Calculated properties

rhombohedral radium lead fluoride (RaPbF6) in R-3, rhombohedral by DFT-r2SCAN -> volume 15.9 Å³/atom
monoclinic bismuth aluminum chloride (BiAlCl6) in P21/c, monoclinic by r²SCAN+rVV10 -> volume 28.4 Å³/atom; vs experiment: volume 29.79 Å³/atom (diffraction)